Simulation summary

With Boltzmann equation in the hybrid HSE06, we obtain for Al6Ca5O14 (Cmc21) a wave-like tunneling fraction of κL at 300 K from the Boltzmann transport equation with HSE06 of 31.90 % and a mean ratio of phonon linewidth to phonon frequency at 300 K from the Boltzmann equation with HSE06 force constants of 2.44 %.
Calculations on rhombohedral Ca3SiO5 (R3m) with Boltzmann equation in the hybrid HSE06 yield a wave-like tunneling fraction of κL at 300 K from the Boltzmann transport equation with HSE06 of 21.23 %, a max-to-min anisotropy ratio of the phonon thermal conductivity at 300 K from HSE06 BTE calculations of 1.11, a lowest directional lattice thermal conductivity at 300 K from the Boltzmann transport equation with HSE06 of 2.49 W/(m·K), a mean ratio of phonon linewidth to phonon frequency at 300 K from the Boltzmann equation with HSE06 force constants of 2.79 % and a directionally averaged HSE06 κL at 300 K of 2.7 W/(m·K).
Calculations on ordered MgSe0.5S0.5 (Pna21) with Boltzmann equation in the hybrid HSE06 yield a wave-like tunneling fraction of κL at 300 K from the Boltzmann transport equation with HSE06 of 1.40 %, a max-to-min anisotropy ratio of the phonon thermal conductivity at 300 K from HSE06 BTE calculations of 1.12, a smallest eigenvalue of the HSE06 κl tensor at 300 K of 10.3 W/(m·K), a mean ratio of phonon linewidth to phonon frequency at 300 K from the Boltzmann equation with HSE06 force constants of 0.82 % and a HSE06-BTE ⟨κl⟩ at 300 K of 10.74 W/(m·K).
Calculations on In2MgCu2S5 (Cm) with Boltzmann equation in the hybrid HSE06 yield a wave-like tunneling fraction of κL at 300 K from the Boltzmann transport equation with HSE06 of 2.60 %, a κL,max/κL,min (HSE06, 300 K) of 1.3, a smallest eigenvalue of the HSE06 κl tensor at 300 K of 4.79 W/(m·K), a mean relative phonon linewidth at 300 K (HSE06) of 3.2 % and a HSE06-BTE ⟨κl⟩ at 300 K of 5.40 W/(m·K).
Calculations on Mn4RbO8 (C2/m) with Boltzmann equation in the hybrid HSE06 yield a wave-like tunneling fraction of κL at 300 K from the Boltzmann transport equation with HSE06 of 3.93 % and a mean relative phonon linewidth at 300 K (HSE06) of 1.4 %.
With Boltzmann equation in the hybrid HSE06, we obtain for TaZn2N3 (Cmc21) a wave-like tunneling fraction of κL at 300 K from the Boltzmann transport equation with HSE06 of 0.87 %, a max-to-min anisotropy ratio of the phonon thermal conductivity at 300 K from HSE06 BTE calculations of 1.17, a lowest directional lattice thermal conductivity at 300 K from the Boltzmann transport equation with HSE06 of 20.47 W/(m·K), a mean ratio of phonon linewidth to phonon frequency at 300 K from the Boltzmann equation with HSE06 force constants of 0.98 % and a directionally averaged HSE06 κL at 300 K of 21.86 W/(m·K).
Calculations on GeSi2N4 (R-3) with Boltzmann equation in the hybrid HSE06 yield a wave-like tunneling fraction of κL at 300 K from the Boltzmann transport equation with HSE06 of 1.00 %, a max-to-min anisotropy ratio of the phonon thermal conductivity at 300 K from HSE06 BTE calculations of 1.79, a smallest eigenvalue of the HSE06 κl tensor at 300 K of 58.4 W/(m·K), a mean ratio of phonon linewidth to phonon frequency at 300 K from the Boltzmann equation with HSE06 force constants of 0.20 % and a HSE06-BTE ⟨κl⟩ at 300 K of 73.71 W/(m·K).
With Boltzmann equation in the hybrid HSE06, we obtain for Be2SeS (P-4m2) a wave-like tunneling fraction of κL at 300 K from the Boltzmann transport equation with HSE06 of 0.08 %, a max-to-min anisotropy ratio of the phonon thermal conductivity at 300 K from HSE06 BTE calculations of 1.39, a smallest eigenvalue of the HSE06 κl tensor at 300 K of 67.0 W/(m·K), a mean ratio of phonon linewidth to phonon frequency at 300 K from the Boltzmann equation with HSE06 force constants of 0.24 % and a HSE06-BTE ⟨κl⟩ at 300 K of 84.21 W/(m·K).
With Boltzmann equation in the hybrid HSE06, we obtain for scheelite VPrO4 a wave-like tunneling fraction of κL at 300 K from the Boltzmann transport equation with HSE06 of 5.65 %, a max-to-min anisotropy ratio of the phonon thermal conductivity at 300 K from HSE06 BTE calculations of 1.35, a lowest directional lattice thermal conductivity at 300 K from the Boltzmann transport equation with HSE06 of 4.62 W/(m·K), a mean relative phonon linewidth at 300 K (HSE06) of 1.8 % and a directionally averaged HSE06 κL at 300 K of 5.7 W/(m·K).
Calculations on CoSbS (Pbca) with Boltzmann equation in the hybrid HSE06 yield a wave-like tunneling fraction of κL at 300 K from the Boltzmann transport equation with HSE06 of 1.00 %, a max-to-min anisotropy ratio of the phonon thermal conductivity at 300 K from HSE06 BTE calculations of 1.32, a lowest directional lattice thermal conductivity at 300 K from the Boltzmann transport equation with HSE06 of 17.67 W/(m·K), a mean ratio of phonon linewidth to phonon frequency at 300 K from the Boltzmann equation with HSE06 force constants of 0.30 % and a directionally averaged HSE06 κL at 300 K of 20.93 W/(m·K). Experiment gives it a thermal conductivity of 7.86 W/(m K) (polycrystal, 98% dense, 300 K, laser flash with DSC heat capacity).
Calculations on ZrSr6O8 (Fm-3m) with Boltzmann equation in the hybrid HSE06 yield a wave-like tunneling fraction of κL at 300 K from the Boltzmann transport equation with HSE06 of 8.18 %, a max-to-min anisotropy ratio of the phonon thermal conductivity at 300 K from HSE06 BTE calculations of 1.00, a lowest directional lattice thermal conductivity at 300 K from the Boltzmann transport equation with HSE06 of 4.46 W/(m·K), a mean ratio of phonon linewidth to phonon frequency at 300 K from the Boltzmann equation with HSE06 force constants of 2.81 % and a directionally averaged HSE06 κL at 300 K of 4.46 W/(m·K).
Calculations on Be2B2O5 (Ima2) with Boltzmann equation in the hybrid HSE06 yield a wave-like tunneling fraction of κL at 300 K from the Boltzmann transport equation with HSE06 of 2.17 %, a max-to-min anisotropy ratio of the phonon thermal conductivity at 300 K from HSE06 BTE calculations of 3.02, a lowest directional lattice thermal conductivity at 300 K from the Boltzmann transport equation with HSE06 of 10.09 W/(m·K), a mean ratio of phonon linewidth to phonon frequency at 300 K from the Boltzmann equation with HSE06 force constants of 1.66 % and a directionally averaged HSE06 κL at 300 K of 20.0 W/(m·K).
Calculations on SnCaO3 (Pnma) with Boltzmann equation in the hybrid HSE06 yield a wave-like tunneling fraction of κL at 300 K from the Boltzmann transport equation with HSE06 of 8.14 %, a max-to-min anisotropy ratio of the phonon thermal conductivity at 300 K from HSE06 BTE calculations of 1.11, a lowest directional lattice thermal conductivity at 300 K from the Boltzmann transport equation with HSE06 of 6.27 W/(m·K), a mean ratio of phonon linewidth to phonon frequency at 300 K from the Boltzmann equation with HSE06 force constants of 2.06 % and a directionally averaged HSE06 κL at 300 K of 6.67 W/(m·K). As measured, SnCaO3 (Pnma) has a thermal conductivity of 0.0302 W/(cm K) (ceramic, 317.9 K, sample density 5.08 g/cm3, water absorption 0.57%, longitudinal heat flow).